Computed values

| Compound | Space group | System | Theory | Ionization potential [eV] | measured |
|---|---|---|---|---|---|
| ordered Ge0.5Si0.5O2(001) surface | P2_1 | film thickness 21.1 Å | PBEsol | 8.1 | - |
| 2H-gallium monosulfide | - | 2D slab, 1L | PBE+D3(BJ) | 6.3 | GaS (P63/mmc): ionisation energy = 6.5 eV (ultraviolet photoemission in ultrahigh vacuum) |
| burnt lime | - | (001)-oriented slab, thickness of about 14 Å, with substitution of the outermost Ca by Mg | HSE06 | 6.6 | - |
| GaAl2As3 | - | (100)-oriented slab, approximately 8 Å thick, {110} in cubic notation, with antimony replacing the outermost arsenic | PBE | 4.6 | - |
| hexagonal molybdenum(IV) telluride | - | 2D slab, 3-layer-thick film | HSE06@PBE | 4.8 | MoTe2 (P63/mmc): ionisation energy = 4.9 eV ((0001) face, photoemission) |
| half-Heusler ScPdSb(110) surface | F-43m | film thickness 4.4 Å | PBEsol | 4.0 | - |
| diantimony triselenide | Pnma | 2D slab, 2-layer-thick film | r2SCAN+D3(BJ) | 5.1 | Sb2Se3 (orthorhombic, Pbnm setting, Pnma): ionisation energy = 5.13 eV ((100) face, XPS valence band edge and secondary electron cut-off) |
| Ta2O5 | - | (010) film, about 13 Å thick | LDA | 6.0 | - |